We ran r2SCAN on Pt4Pd2GeSi2 (Immm) (+3% uniaxial strain along [010]) and found that its calculated band gap is 0.00 eV.
We ran PET-OMat-S (machine-learned potential) on ZrTiN2 (P4/mmm) (-0.5% uniaxial strain along [001]) (remark: without LO-TO splitting) and found that its top zone-centre optical mode is 543 cm^-1.
When Ag5InSn2 (Pmm2) is calculated with PBE, the average DOS within approximately ±0.2 eV of the Fermi level is 0.288 states/eV per atom.
We ran PBE on TaV2MoCN3 (P3m1) and found that its a-axis length is 2.849 Å, its c-axis lattice parameter is 11.09 Å, its density ρ is 9.219 g/cm³, its average distance from each atom to its closest neighbor is 2.119 Å, its minimum first-shell distance around Mo is 2.169 Å and its longest center-to-vertex distance in the Mo coordination polyhedron is 2.201 Å.
We ran PBEsol on ordered PtGe0.125Si0.875 (Pm) (-1.5% biaxial strain in the (100) plane) and found that its longest center-to-vertex distance in the Pt coordination polyhedron is 2.977 Å and its strain along the (100) plane normal is 1.624 %.
We ran PBE on ordered In0.4Ga0.6Sb0.4As0.6 (Imm2) and found that its V/N is 28.6 Å^3/atom.
We ran HSE06 on a freestanding sheet of Mg2SnSe6Te and found that its E_vac − E_CBM is 4.41 eV.
When Tl3BiSe3 (R3m) is calculated with r2SCAN, the V/N is 31.9 Å^3/atom.
We ran EAM (force field) on PdNi2 (P63/mmc) and found that its V/N is 12.9 Å^3/atom.
When ZrTaN2 (P-3m1) is calculated with PBE, the θ_D^el is 595.3 K.
When SiZr2TiO8 (C2/m) is calculated with MACE-MPA-0 (machine-learned potential), the polycrystalline shear modulus in the Voigt-Reuss-Hill approximation is 104.6 GPa and the modulus of elasticity (Hill average) is 269.5 GPa.
When AlCu (R-3m) (-3% biaxial strain in the (0001) plane) is calculated with optB88-vdW, the average DOS within approximately ±0.2 eV of the Fermi level is 0.324 states/eV per atom, the average Fermi velocity is 8.902 10⁵ m/s, the strain energy E_s is 15.18 meV atom⁻¹ and the mean in-plane normal stress in the tension-positive convention is -6.433 GPa.
We ran LAK on Pb3SSe2 (Immm) and found that its V/N is 30.5 Å^3/atom.
When B20 MnSi (+1% biaxial strain in the (001) plane) is calculated with PBE, the V/N is 11.8 Å^3/atom. In the lab, unstrained MnSi (P213) shows a volume of 11.82 Å³/atom (diffraction).
We ran PET-OMat-S (machine-learned potential) on a freestanding sheet of PbSe (remark: without LO-TO splitting) and found that its top zone-centre optical mode is 164 cm^-1.
When ordered WSnS2.5Te1.5 (P3m1) (-0.5% biaxial strain in the (0001) plane) is calculated with LDA, the average DOS within approximately ±0.4 eV of the Fermi level is 0.244 states/eV per atom.
When Co5Ag6Au (P3m1) is calculated with PBE, the average DOS within approximately ±0.4 eV of the Fermi level is 0.798 states/eV per atom, the spin polarisation in the vicinity of the Fermi level is -62.98 % and the largest atomic spin magnetic moment is 1.876 μ_B.
We ran PET-OMat-S+D3(BJ) (machine-learned potential) on HgZn3S3Se (P3m1) (remark: without LO-TO splitting) and found that its top zone-centre optical mode is 337 cm^-1.
We ran PBEsol on Ta2W3CN4 (Amm2) (-0.5% uniaxial strain along [001]) and found that its V/N is 10.3 Å^3/atom.
We ran LAK on RuCoAl (I4mm) and found that its average DOS within approximately ±0.2 eV of the Fermi level is 0.602 states/eV per atom, its average Fermi velocity is 3.658 10⁵ m/s, its spin polarisation in the vicinity of the Fermi level is -46.22 % and its largest atomic spin magnetic moment is 1.878 μ_B.
When GaAl2N3 (Cm) (Cm order with 39% unlike pairs) is calculated with PBEsol, the calculated minimum vertical band gap is 3.230 eV. In the lab, GaAl2N3 (alloy, P63mc) shows a band gap of 4.87 eV (film, optical transmittance and reflectance).
We ran AM05 on ordered Sn0.5Si0.5O2 (Cmmm) (on the lattice of GeSiO4) and found that its calculated band gap is 4.23 eV.
We ran PET-OMat-S (machine-learned potential) on RuNbN2 (P2/m) and found that its V/N is 10.4 Å^3/atom.
We ran PET-OMat-S (machine-learned potential) on HfWO5 (Pm) and found that its polycrystalline shear modulus in the Voigt-Reuss-Hill approximation is 61.90 GPa and its modulus of elasticity (Hill average) is 158.5 GPa.